Calculated properties

Pb4HgS4Te (space group #87) was studied in HSE06 hybrid DFT, where its density of states within about 0.2 eV of the Fermi level equals 0.064 states/eV per atom. Within DFT (PBEsol), Mo4NiGaS8 (space group #216) (lattice parameters set to Cr4NiGaS8 values) is found to have a mean distance to the nearest neighbour of 2.200 Å and a mean distance from the Mo site to its 6 nearest neighbours of 2.431 Å. Fe8Co3Pt2Ni3 (space group #38) (-1.6% equibiaxial strain in (100)) was studied in EAM (force field), where its energy relative to the unstrained cell equals 4.769 meV/atom and its mean in-plane stress, positive in tension equals -4.142 GPa. NiPtSn8 (space group C222) was studied in DFT (PBEsol), where its volume equals 22.8 Å³ per atom. VSi (space group #198) was studied in r2SCAN meta-GGA, where its volume equals 13.1 Å³ per atom. Within DFT (PBEsol), MgTiFe4 (space group F-43m) (remark: doubtful) is found to have a volume of 12.4 Å³ per atom. Within r²SCANh, ZnInGaSe3Te (space group P1) (P1 order with 100% unlike pairs) is found to have a theoretical band gap of 2.05 eV. Within optPBE-vdW, La2Ir3CuGa4 (space group #115) is found to have a density of states within about 0.2 eV of the Fermi level of 0.713 states/eV per atom. Within DFT (PBEsol), PtFe6Ni7 (space group #123) is found to have a magnetic moment of 1.43 μB per atom. Within rev-vdW-DF2, TiMn2S6 (space group C2/m) is found to have a lattice constant a of 14.75 Å, a lattice constant b of 3.306 Å, a lattice constant c of 7.027 Å, a density of 3.569 g/cm³, a mean distance to the nearest neighbour of 2.332 Å and a β of the conventional cell of 108.1 °. In4SeS3 (space group Cm) was studied in DFT-LDA, where its electron effective mass equals 0.09 electron masses. AuAl8 (space group I4/mmm) was studied in HSE06 hybrid DFT, where its density of states within about 0.2 eV of the Fermi level equals 0.273 states/eV per atom. Ag2ZnGa2S5 (space group #8) (-1% equibiaxial strain in (001)) was studied in PET-MAD-S 1.6 (machine-learned potential), where its volume equals 20.9 Å³ per atom. Within optB88-vdW, TiPt2S6 (space group #148) is found to have a theoretical smallest direct gap of 0.989 eV. Within HSE06+D3, SiSSe (space group P21/c) is found to have a theoretical smallest direct gap of 3.937 eV and a median energy of the optical transitions of 7.774 eV. Within PET-OMAD-S (machine-learned potential), Sn3Si2GeN8 (space group #8) (under an applied pressure of 10 GPa) is found to have a volume of 10.5 Å³ per atom. Within HSE06+D3(BJ), SnSSe (space group Pccm) is found to have a theoretical band gap of 2.58 eV. In experiments on SnSSe (alloy, P-3m1), the band gap is 1.59 eV (nanostructure, diffuse reflectance). Cu2GaAlS4 (space group #40) was studied in DFT (PBEsol) (remark: doubtful: it relaxed to a cell whose proportions differ from the given one's by over 8%), where its theoretical band gap equals 0.30 eV. Within PET-OMat-S (machine-learned potential), PtFe4Ni3 (space group #5) (under uniaxial strain of +4.5% in the [100] direction) is found to have an energy relative to the unstrained cell of 13.53 meV/atom and a uniaxial stress, positive in tension of 7.241 GPa. Within r2SCAN meta-GGA, CdHgSi2P4 (space group I-4) is found to have an electron effective mass of 0.32 electron masses. Hf3Ti2Se7Te3 (space group P3m1) was studied in r²SCAN+D3(BJ), where its density of states within about 0.4 eV of the Fermi level equals 0.300 states/eV per atom. Within r2SCAN meta-GGA, Mg3PN3 (space group #194) is found to have a volume of 12.9 Å³ per atom. Within r2SCAN meta-GGA, HfMnIr2 (space group #225) is found to have an elastic Debye temperature of 275.0 K. Within r²SCAN+rVV10, Mo5Ru3Ni2 (space group #8) is found to have a formation energy of 0.14 eV per atom. La4IrRh3Au2 (space group #8) (under uniaxial strain of +2.25% in the [100] direction) was studied in r2SCAN meta-GGA, where its lattice constant a equals 8.187 Å, its lattice constant b equals 7.810 Å, its lattice constant c equals 7.601 Å, its density equals 10.30 g/cm³, its mean distance to the nearest neighbour equals 2.790 Å and its shortest distance from La to its first shell of neighbours equals 2.896 Å. Within evGW0@r²SCAN, BaYAgSe3 (space group #63) is found to have a theoretical band gap of 2.39 eV. HgGe2O5 (space group #2) was studied in DFT (PBEsol), where its volume equals 11.8 Å³ per atom. Ta4AuC2Sb (space group #187) was studied in DFT (PBEsol), where its volume equals 15.0 Å³ per atom. Within HSE06@PBE, KLaSn2O6 (space group #121) (+2% equibiaxial strain in (001)) is found to have a theoretical smallest direct gap of 3.024 eV. OF2 (space group Fm-3m) was studied in vdW-DF-cx, where its density of states within about 0.2 eV of the Fermi level equals 2.038 states/eV per atom, its mean Fermi velocity equals 1.231 10⁵ m/s and its energy relative to the Pnma structure equals 1181 meV/atom. orthorhombic BaTiO3 (applied [001]–[010] shear of +5.4%) was studied in GLLB-SC (remark: doubtful), where its hole mass (harmonic mean over directions) equals 1.461 m_e. Li2AlGaSe2Te2 (space group #1) was studied in r2SCAN meta-GGA (remark: doubtful), where its hole mass (harmonic mean over directions) equals 0.742 m_e.